- CuTi$_{2}$Ge (P4/mmm), biaxially strained by -0.5% in the (001) plane: HSEsol lowest zone-centre optic mode frequency (negative when imaginary) 131.9 cm-1
- CuPd$_{2}$Sc$_{3}$ (P4/mmm): SG4 lowest zone-centre optic mode frequency (negative when imaginary) 86.31 cm-1
- wurtzite zinc selenide, uniaxially strained by +1% along [1$\bar{1}$00]: HSE06 computed direct band gap 2.432 eV; vs experiment: unstrained ZnSe (wurtzite, P63mc): band gap = 2.8 eV (300 K, direct)
- trigonal Se (P3121), +1.6% biaxial strain in the (11-20) plane: PBEsol+D3 (remark: doubtful: it relaxed to a cell whose proportions differ from the given one's by over 8%) V/N 23.4 Å³ per atom; vs experiment: unstrained Se (P3221): volume = 27.10 Å³/atom (diffraction)
- NbRb$_{2}$F$_{4}$ (I4/mmm), cell parameters taken from Cs$_{2}$NbF$_{4}$: r2SCAN average DOS within approximately ±0.2 eV of the Fermi level 0.911 states/eV per atom
- AlTaNb (Imma): OFR2 average DOS within approximately ±0.2 eV of the Fermi level 0.709 states/eV per atom
- AlIn$_{3}$NSb$_{3}$ (Amm2): r2SCAN+D3(BJ) V/N 27.6 Å³ per atom
- TlMn$_{2}$AgTe$_{4}$ (I$\bar{4}$2m): mBJ highest spin moment of any atom 4.183 μ_B
- Cs$_{2}$SeN$_{2}$ (R$\bar{3}$m): LDA Debye characteristic temperature from elastic data 167.4 K
- Zn$_{4}$PbTe$_{2}$Se$_{3}$ (Cm): HSE06 (remark: doubtful: it includes the strain energy of another functional's geometry) formation energy per atom -0.64 eV per atom
- Pd2Cl5F3 (Cm), -2.4% biaxial strain in the (001) plane: CHGNet 0.3.0 (machine-learned potential) lowest zone-centre optic mode frequency (negative when imaginary) 21.40 cm-1
- ordered Mg$_{0.5}$Hg$_{0.5}$S (Pmc2$_{1}$): PET-OMAD-S (machine-learned potential) lowest zone-centre optic mode frequency (negative when imaginary) 21.20 cm-1, orientation-averaged phonon thermal conductivity at 300 K 1.428 W/m·K, lattice thermal conductivity (κ$_{xx}$ + κ$_{yy}$ + κ$_{zz}$)/3 at 300 K with one isotope per element 1.444 W/m·K
- Pt$_{2}$ZrCa (P4/mmm): PBEsol (remark: doubtful) average DOS within approximately ±0.2 eV of the Fermi level 0.562 states/eV per atom, average band velocity magnitude at E$_{F}$ 5.171 10⁵ m/s
- LiZrSe2 (P-3m1), +0.75% uniaxial strain along [0001]: r2SCAN lowest zone-centre optic mode frequency (negative when imaginary) 142.6 cm-1
- ordered Cd$_{0.25}$Zn$_{0.75}$O (Amm2): PBEsol lowest zone-centre optic mode frequency (negative when imaginary) 34.99 cm-1
- ZnRhV (P4/nmm), biaxially strained by -2% in the (001) plane: r2SCAN+D3(BJ)-ATM (remark: doubtful: the average over energy may be far from the value at the Fermi level itself, and can even change the other way) average DOS within approximately ±0.2 eV of the Fermi level 0.598 states/eV per atom